According to GGA-PBEsol, U2Fe3Ge (P6_3/mmc, #194) has an a-axis length of 5.121 Å, a c-axis length of 7.404 Å, a theoretical density of 14.14 g/cc and a nearest-neighbor distance averaged over all atoms of 2.491 Å. Experiment gives it a = 5.187, c = 7.85 Å.